{"formula": "Ti12Ga3Ge", "sg": "Pmmm", "xc": "r²SCAN", "nearest neighbours (Ti–Ti) [Å]": 2.49, "nearest neighbours (Ti–Ge) [Å]": 2.81, "nearest neighbours (Ti–Ga) [Å]": 2.82}
{"formula": "C9H7BrCl3N3", "sg": "P2_1", "experiment": "volume = 13.34 Å³/atom (293 K, diffraction)", "xc": "r2SCAN+rVV10", "volume [Å³ per atom]": 12}
{"formula": "SrCuScTe2S", "sg": "Cmcm", "xc": "r²SCAN", "energy above hull [meV/atom]": 45, "cohesive energy [eV/atom]": 4.33, "density [g/cm³]": 5.36, "formation energy with spin-orbit coupling [eV/atom]": -1.459}
{"formula": "Sc3Ga5O12", "sg": "Ia-3d", "xc": "r²SCAN", "electron effective mass [electron masses]": 0.89}
{"formula": "Cs3Sr2CaF9", "sg": "P-3m1", "xc": "r2SCAN shifted to the HSE06 gap", "onset of direct absorption at 1 per μm [eV]": 8.72, "computed onset above band gap [eV]": 0.06, "onset of direct absorption at 10 per μm [eV]": 9.62, "direct absorption at 589 nm [per μm]": 0.00, "efficiency of an ideal solar cell 0.5 μm thick by direct absorption [%]": 0.0}
{"formula": "CaPtAuAl2", "sg": "I4mm", "xc": "r²SCAN", "nearest neighbours (Pt–Al) [Å]": 2.48, "nearest neighbours (Au–Al) [Å]": 2.60, "nearest neighbours (Ca–Au) [Å]": 3.22}
{"formula": "AgCu2O4", "sg": "I4_1/a", "xc": "r²SCAN", "field gradient Vzz (Ag) [×10²¹ V/m²]": -8.25, "field gradient's asymmetry (Ag)": 0.00, "field gradient Vzz (Cu) [×10²¹ V/m²]": -5.08, "field gradient's asymmetry (Cu)": 0.23, "quadrupole coupling size (Cu) [MHz]": 27.0, "highest NQR line (Cu) [MHz]": 13.6}
{"formula": "Ba3CaOs2O9", "sg": "P-3m1", "xc": "HSE06", "computed band gap [eV]": 2.4}